Simulation summary

antifluorite potassium telluride
functional: GGA-PBEsol
V/N: 44 Å³ per atom
lab value: volume = 45.15 Å³/atom (diffraction)